The (10-10) surface of Ti3Co2Ga3 (P-62m) (22.8 Å film) was studied in DFT (PBEsol), where its electronic DOS in a window of about ±0.2 eV centered on the Fermi energy equals 0.674 states/eV per atom.

Within DFT (PBEsol), a (100) film of HfWO4 (about 10 Å thick ({110} on the underlying tetragonal axes), with S for the outermost O) is found to have an electron work function of 5.24 eV.

Within PET-OMAD-S (machine-learned potential), CaAuCuGe<sub>2</sub> (I-4m2, No. 119) (remark: without LO-TO splitting) is found to have a top zone-centre optical mode of 242 cm-1.

MoN (P6<sub>3</sub>/mmc, No. 194) was studied in r²SCAN+rVV10, where its electronic DOS in a window of about ±0.4 eV centered on the Fermi energy equals 0.390 states/eV per atom.

monoclinic Zn4STeSe2 (#6) was studied in DFT (PBEsol), where its volume equals 22.9 Å³ per atom.

A neutral vacancy on the Ga sublattice (VGa) (site 3 of 4) in ordered In<sub>0.2</sub>Ga<sub>0.8</sub>N (Cm, No. 8) (30-atom cell) was studied in M05 (remark: doubtful), where its theoretical maximum bandgap in the neighbourhood of the Fermi energy equals 1.411 eV. Experimentally, In0.2Ga0.8N (alloy, P63mc) has a band gap of 2.66 eV (film, 45 nm, band-edge photoluminescence peak).

The (100) face of LuPb<sub>2</sub> (I4/mmm, No. 139) (9.6 Å film) was studied in HSE06 hybrid DFT, where its electron work function equals 3.35 eV.

The (001) face of AgBS<sub>2</sub> (C2/c, No. 15) (4.6 Å film) was studied in r2SCAN meta-GGA, where its CBM depth below vacuum equals 3.73 eV.

Within SevenNet-l3i5 (machine-learned potential), CoCu2 (I4/mmm) is found to have a polycrystalline shear modulus in the Voigt-Reuss-Hill approximation of 52.49 GPa, a polycrystalline Young's modulus (Hill) of 144.1 GPa, an elastic modulus C<sub>11</sub> of 297.1 GPa, an elastic modulus C<sub>12</sub> of 85.11 GPa, an elastic modulus C<sub>13</sub> of 162.0 GPa and an elastic modulus C<sub>33</sub> of 295.8 GPa.

The (10-10) surface of Li3NdBi2 (P-3m1) (4.0 Å film) was studied in rMS-RPBEl, where its electron work function equals 2.98 eV.

The (010) face of Na<sub>2</sub>PtS<sub>2</sub> (Immm, No. 71) (13.2 Å film) was studied in HISS+SOC, where its CBM depth below vacuum equals 3.76 eV.

Within mBJ, a Si-on-P substitution (SiP) in Al<sub>4</sub>PAsSb<sub>2</sub> (Amm2, No. 38) (1 in 4) is found to have a theoretical maximum bandgap in the neighbourhood of the Fermi energy of 1.308 eV and a theoretical E<sub>gap</sub> (HOMO-LUMO) of 0.000 eV.